DFT-r2SCAN gives the (001) surface of gamma-TiCu (d_slab = 17.5 Å) a workfunction of 4.24 eV.
optB88-vdW gives the (0001) surface of ilmenite-type LiNbO3 (d_slab = 14.2 Å) a surface energy of 0.53 J/m^2.
DFT-PBE gives wurtzite ZnS an atomic volume of 20.2 Å^3/atom. As measured, ZnS (P63mc) has a volume of 19.81 Å³/atom (diffraction).
DFT-PBE gives NbW2 [I4/mmm, No. 139] a formation enthalpy of -0.07 eV/atom.
PBE+D3(BJ) gives Bi substituting for Se (site 2 of 3) in Nb2W2S5Se3 [P3m1] (1 in 9) a DOS near EF (about ±0.4 eV) of 0.373 states/eV per atom.
WC gives SrCu2O3 [Pmmn] a DOS near EF (about ±0.4 eV) of 0.316 states/eV per atom.
HSE06@PBE predicts that the (0001) surface of Lu2S3 [R-3c] (9.0 Å film) has an electron affinity of 4.22 eV.
DFT (LDA) gives the (100) surface of Pd2PtCo3O6 [C2/m, No. 12] (d_slab = 6.3 Å) an avg. NN distance rNN of 1.805 Å, a film thickness measured between the outermost atomic centers of 5.831 Å and a shortest interatomic contact of 1.672 Å.
PET-OMat-S+D3(BJ) (machine-learned potential) gives BiInSe3 [C2/m, No. 12] a compression modulus of 36 GPa.
DFT-PBE predicts that the (100) surface of TiTa2W3 [P2/m, No. 10] (d_slab = 5.6 Å) has an avg. NN distance rNN of 2.615 Å, a film thickness measured between the outermost atomic centers of 4.224 Å and a shortest interatomic contact of 2.495 Å.
DFT-PBE predicts that Ga2AlB2P5 [Cm, No. 8] has a theoretical widest band gap in the vicinity of the Fermi level of 0.738 eV and a theoretical E_gap (HOMO-LUMO) of 0.738 eV.
DFT (LDA) gives a neutral tellurium vacancy (VTe) (next to 3 Sc) in ScGe2SbTe5 [P3m1, No. 156] (36-atom host supercell) (remark: doubtful) a net spin magnetic moment per cell of 0.000 μB.
PET-OMAD-S (machine-learned potential) gives the (010) surface of β-Ga2Se3 [Cc, No. 9] (d_slab = 12.0 Å) a surface energy of 0.36 J/m^2.
DFT-HSE06 gives the (010) surface of SnGeSb2Te5 [Cm, No. 8] (d_slab = 12.4 Å) an electron affinity of 3.93 eV.
MS2 gives the (110) surface of cubic CdSe [F-43m, No. 216] (d_slab = 6.6 Å) an electron affinity of 4.02 eV. In the lab, CdSe (hexagonal, P63mc) shows an electron affinity of 4.95 eV.
HSE06@PBE gives the (100) surface of HfO2 [P42/nmc, No. 137] (d_slab = 5.3 Å) an ionization potential (IP) of 5.88 eV.
PBE+D3(BJ) predicts that neutral antisite tin on the sulfur sublattice (SnS) (next to 3 Ti) in Ti3SnS8 [P-3m1, No. 164] (36-atom host supercell) has an average outward displacement of the defect's nearest neighbors of 0.393 Å and a maximum host-atom displacement Δr_max of 0.394 Å.
DFT-r2SCAN predicts that the (100) surface of IrPdSi2 [Pmn21, No. 31] (d_slab = 5.3 Å) (remark: doubtful: it includes the strain energy of another functional's geometry) has a surface energy of 1.92 J/m^2.
MACE-MPA-0 (machine-learned potential) gives GdYAl2O6 [R32, No. 155] a compression modulus of 193 GPa.
PET-OMat-S+D3(BJ) (machine-learned potential) gives HfSnS2Se2 [Pm, No. 6] a formation enthalpy of -0.94 eV/atom.
DFT-PBE gives the (10-10) surface of Hf2ZrC3 [P-3m1, No. 164] (d_slab = 8.5 Å) a workfunction of 3.86 eV.
DFT-PBEsol predicts that PdCd3 [Pm-3m, No. 221] has a formation enthalpy of -0.23 eV/atom.
PET-OMat-S (machine-learned potential) predicts that Sc substituting for In (site 3 of 3) in In3GaAl2N6 [P3m1] (1 in 9) has a ΔE_sub of -3.52 eV.
DFT-PBE predicts that the (11-20) surface of GeSi3 [P3m1, No. 156] (film thickness: 5.8 Å, termination: H) has an ionization potential (IP) of 5.13 eV.